{"formula": "GaAl2BN4", "sg": "I-4", "xc": "MS1", "formation enthalpy [eV atom⁻¹]": -1.01}
{"formula": "MgAg2GeSe4", "sg": "I-4", "xc": "r2SCAN+D3(BJ)-ATM", "m_h* (harmonic average over directions) [m_0]": 0.379}
{"formula": "monoclinic Pd₂Ra₃BaO₆", "sg": "C2, No. 5", "xc": "r2SCAN+rVV10", "remark": "doubtful: the cell and its end members may not have kept one structure", "formation energy referenced to the Immm phases of Ra₂PdO₃ and Ba₂PdO₃ [meV atom⁻¹]": 2.564}
{"formula": "cubic Ag₃AsO₄", "sg": "P4̄3n, No. 218", "xc": "PET-OMAD-S (machine-learned potential)", "volume per atom [A^3/atom]": 14.2, "expt.": "volume 14.31 Å³/atom (diffraction)"}
{"formula": "Cd3Zn4Se7", "sg": "R3m", "xc": "Stillinger-Weber (force field)", "remark": "without LO-TO splitting", "top zone-centre optical mode [cm⁻¹]": 323}
{"formula": "hexagonal ZnMg₅", "sg": "P6̄2m, No. 189", "xc": "GGA-PBEsol", "bulk resistivity at room temperature [micro-ohm cm]": 7.6}
{"formula": "monoclinic HgCdSr₄As₄", "sg": "Cm, No. 8", "xc": "GGA-PBEsol", "isotropic aggregate V_S [km s⁻¹]": 2.114, "elastic Debye temperature θ_D [K]": 230.4}
{"formula": "2H-WS2", "sg": "P63/mmc", "case": "+2.25% shear strain between [11-20] and [0001]", "xc": "HSE06+D3", "theoretical direct band gap [eV]": 2.324, "strain energy per atom [meV atom⁻¹]": 0.336, "shear component of the stress tensor [GPa]": 0.256, "expt.": "unstrained WS2 (P63/mmc): smallest direct gap 1.97 eV (spectroscopic ellipsometry)"}
{"formula": "monoclinic ZnMg₂O₃", "sg": "Cc, No. 9", "case": "ε_biax = +2.4% in the (001) plane", "xc": "AM05", "theoretical direct band gap [eV]": 2.273}
{"formula": "tetragonal ZrSc₂CuO", "sg": "P4/mmm, No. 123", "xc": "HSE06", "remark": "without LO-TO splitting", "top zone-centre optical mode [cm⁻¹]": 535}
{"formula": "orthorhombic Si₂Ge₃", "sg": "Imma, No. 74", "xc": "r²SCAN", "lowest zone-centre optic mode frequency (negative when imaginary) [cm⁻¹]": 71.41, "κ_l,avg (300 K) [W/mK]": 52.42, "direction-averaged lattice contribution to the thermal conductivity at 300 K with every element isotopically pure [W/mK]": 62.84}
{"formula": "Sr2Ag2PAs", "sg": "P-6m2", "case": "at 4 GPa", "xc": "GGA-PBEsol", "lowest zone-centre optic mode frequency (negative when imaginary) [cm⁻¹]": 50.10}